{"compound": "MoWSe4", "space_group": "Pmmn, No. 59", "system": "ultrathin sheet, 2-layer slab", "experiment": "bulk MoWSe4 (alloy, P63/mmc): smallest direct gap = 1.56 eV (optical absorption at room temperature)", "method": "HSE06@PBE", "theoretical minimum direct band gap [eV]": 1.804}